hybrid DFT (HSE06) run on SrGa4Ge3 (space group P4/mmm, no. 123) finished: energy of formation = -0.08 eV/atom
PET-OMat-S (machine-learned potential) run on Ba6ScPbO2 (space group P4/mmm, no. 123), P4/mmm-ordered, unlike-pair fraction 67% finished: volume = 35.1 Å³/atom
r²SCAN+D3(BJ) run on C6H8N2 (space group P21/c, no. 14), at a pressure of 3 GPa finished: lattice constant a = 5.101 Å, lattice constant b = 4.669 Å, lattice constant c = 10.28 Å, density = 1.528 g/cm³, mean distance to the nearest neighbour = 1.148 Å, shortest distance from N to its first shell of neighbours = 1.328 Å
DFT (r2SCAN) run on In2Ga3P4Sb (space group Cm, no. 8) finished: calculated smallest direct gap = 1.032 eV
DFT (LDA) run on Hf2WSi3C6 (space group P3m1, no. 156) (remark: doubtful: it includes the strain energy of another functional's geometry) finished: energy of formation = 0.08 eV/atom
HISS run on MnGa4 (space group Im-3m, no. 229) (remark: not the ground state) finished: net moment = 0.49 μB/atom
DFT (r2SCAN) run on Sr3Fe3Si2NbO14 (space group P321), spins 120° order (remark: doubtful: differences from other cells or methods may come from unequal k-meshes, smearings or other settings) finished: largest spin moment on one atom = 3.713 μB; vs experimental value: Sr3Fe3Si2NbO14 (P321): ordered moment 3.87 μB (for Fe, 1.8 K, neutron powder diffraction)
PBEsol+SOC run on Y2Zn2Cu (space group C2/m) finished: density of states within about 0.2 eV of the Fermi level = 0.774 states/eV per atom
optB88-vdW run on SrAu4Sb4 (space group I4/m, no. 87) finished: density of states within about 0.2 eV of the Fermi level = 0.268 states/eV per atom
rVV10 run on C6H7IO3 (space group P1, no. 1) finished: lowest optical phonon at the zone centre (negative if imaginary) = 69.71 cm⁻¹
DFT (r2SCAN) run on Ni8AuPdSn2 (space group P3m1) finished: density of states within about 0.4 eV of the Fermi level = 1.047 states/eV per atom
HSE06+D3 run on CS2 (space group Cmce) finished: volume = 29.5 Å³/atom
DFT (PBEsol) run on Ti3Cu (space group Pm-3m, no. 221) finished: volume = 15.1 Å³/atom; vs experimental value: Ti3Cu (P4/mmm): volume 15.53 Å³/atom (diffraction)
r²SCAN+D3(BJ) run on C6Cl2N2S4 (space group P21/c, no. 14), (001) biaxial strain, ε = +1.2% finished: volume = 17.0 Å³/atom; vs experimental value: unstrained C6Cl2N2S4 (P21/c): volume 16.90 Å³/atom (293 K, diffraction)
DFT (PBEsol) run on BaBiS3 (space group Pm-3m, no. 221) finished: lowest optical phonon at the zone centre (negative if imaginary) = -75.12 cm⁻¹
hybrid DFT (HSE06) run on Ag2ZnSiSe2Te2 (space group C2, no. 5) finished: calculated band gap = 1.23 eV
PET-OMAD-S (machine-learned potential) run on HfTa3Si2C6 (space group P3m1) finished: lowest optical phonon at the zone centre (negative if imaginary) = 42.04 cm⁻¹
DFT (r2SCAN) run on Fe6AlGe2 (space group P-62m, no. 189) (remark: doubtful; without LO-TO splitting) finished: top optical phonon = 361 cm-1
CHGNet 0.3.0 (machine-learned potential) run on CrBi4Te7 (space group C2/m, no. 12), (010) biaxial strain, ε = -1.6% finished: energy relative to the unstrained cell = 1.255 meV/atom, mean in-plane stress, positive in tension = -0.401 GPa
hybrid DFT (HSE06) run on CuGe2As3 (space group Cc, no. 9), at a pressure of 1.5 GPa finished: calculated smallest direct gap = 0.243 eV
DFT (r2SCAN) run on FeCo3Pd (space group P-1, no. 2), [010] axis strained by +1.5%, remaining dimensions unchanged finished: net moment = 1.74 μB/atom
DFT (r2SCAN) run on silica (space group P6222, no. 180), under uniaxial strain of -1.2% in the [0001] direction finished: energy relative to the unstrained cell = 0.642 meV/atom, uniaxial stress, positive in tension = -1.241 GPa
DFT (r2SCAN) run on Mo7Ru (space group Im-3m, no. 229), cell parameters taken from V7Ru finished: density of states within about 0.2 eV of the Fermi level = 0.860 states/eV per atom, shear modulus (Hill average) = 177.6 GPa, Young's modulus (Hill average) = 477.1 GPa, elastic constant C11 = 736.3 GPa, elastic constant C12 = 392.5 GPa, elastic constant C44 = 181.5 GPa
r²SCAN+rVV10 run on ordered Cd0.5Hg0.5S (space group P21/m, no. 11) finished: volume = 24.4 Å³/atom